Simulation summary

Compound; Symmetry; Method; Result; lab value
MgZnSe2; P-4m2; HISS; "computed HISS band gap 3.39 eV; computed HISS minimum direct gap minus fundamental gap 0.00 eV"; -
Sr5Ca3Si4; Pm; HISS; "computed HISS band gap 0.96 eV; computed HISS minimum direct gap minus fundamental gap 0.00 eV"; -
CuHg2AlS4; #121; HISS; "computed HISS band gap 1.88 eV; computed HISS minimum direct gap minus fundamental gap 0.00 eV"; -
HfZr3O8; #2; HISS; "computed HISS band gap 6.12 eV; computed HISS minimum direct gap minus fundamental gap 0.06 eV"; -
delafossite AgScO2; R-3m; HISS; "computed HISS band gap 4.25 eV; computed HISS minimum direct gap minus fundamental gap 0.48 eV"; optical gap = 3.8 eV (powder, diffuse reflectance)
hexagonal Al4SiC4; -; HISS; "computed HISS band gap 2.37 eV; computed HISS minimum direct gap minus fundamental gap 0.79 eV"; band gap = 2.5 eV (hexagonal wurtzite-type Al4SiC4, phase modulated spectroscopic ellipsometry)
CdZnSe2; #115; HISS; "computed HISS band gap 2.24 eV; computed HISS minimum direct gap minus fundamental gap 0.00 eV"; CdZnSe2 (alloy, F-43m): band gap = 2.1 eV (experimental value quoted from Adachi's 2009 compilation)
KAg2AsO4; #121; HISS; "computed HISS band gap 2.65 eV; computed HISS minimum direct gap minus fundamental gap 0.99 eV"; -
La2GeS5; #14; HISS; "computed HISS band gap 3.41 eV; computed HISS minimum direct gap minus fundamental gap 0.20 eV"; -
Ba3Ga2O6; #15; HISS; "computed HISS band gap 5.30 eV; computed HISS minimum direct gap minus fundamental gap 0.00 eV"; -
HgCd5O6; #12; HISS; "computed HISS band gap 1.09 eV; computed HISS minimum direct gap minus fundamental gap 0.07 eV"; -
GaAl4Sb5; #44; HISS; "computed HISS band gap 1.82 eV; computed HISS minimum direct gap minus fundamental gap 0.25 eV"; Al0.8Ga0.2Sb (alloy, F-43m): band gap = 1.49 eV (300 K, cast ingot, p-type 8.6e17 to 2.8e18 cm-3, optical)
ZnAlAsS; #25; HISS; "computed HISS band gap 1.94 eV; computed HISS minimum direct gap minus fundamental gap 0.12 eV"; -
Ga15WSe40; P1; HISS; computed HISS band gap 1.70 eV; -
MgCdSe2; #115; HISS; "computed HISS band gap 2.91 eV; computed HISS minimum direct gap minus fundamental gap 0.00 eV"; -
MgHgSe2; #115; HISS; "computed HISS band gap 1.87 eV; computed HISS minimum direct gap minus fundamental gap 0.00 eV"; -
orthorhombic MgSiN2; Pna21; HISS; "computed HISS band gap 6.49 eV; computed HISS minimum direct gap minus fundamental gap 0.46 eV"; band gap = 5.6 eV (X-ray emission and absorption)
Cd3BeSe4; I-42m; HISS; "computed HISS band gap 2.47 eV; computed HISS minimum direct gap minus fundamental gap 0.00 eV"; -
BiSb7Te12; #12; HISS; computed HISS band gap 0.60 eV; -
NaAlTe2; I4/mcm; HISS; "computed HISS band gap 2.35 eV; computed HISS minimum direct gap minus fundamental gap 0.01 eV"; -
Li2BeSiO4; Pc; HISS; "computed HISS band gap 9.17 eV; computed HISS minimum direct gap minus fundamental gap 0.29 eV"; -
Ca2Al2O5; #46; HISS; "computed HISS band gap 6.27 eV; computed HISS minimum direct gap minus fundamental gap 0.00 eV"; -